How well do first-principles methods describe Y2BeO4 (Pnma)?

### Volume
| source | value | notes |
|---|---|---|
| HSE06 | 12.96 Å³/atom | calculated |
| r2SCAN | 12.98 Å³/atom | calculated |
| PBEsol | 12.79 Å³/atom | calculated |
| r²SCAN+rVV10 | 12.86 Å³/atom | calculated |
| expt. | 12.98 Å³/atom | diffraction |